First-principles data

Q: What does vdW-DF3-opt2 give for fluorite UO₂?
A: The elastic constant C33 is 387 GPa, the elastic constant C44 is 76.1 GPa and the elastic constant C66 is 76.1 GPa.
Measurements on UO2 (Fm-3m) find a C44 of 59.7 GPa (experiment of Fritz).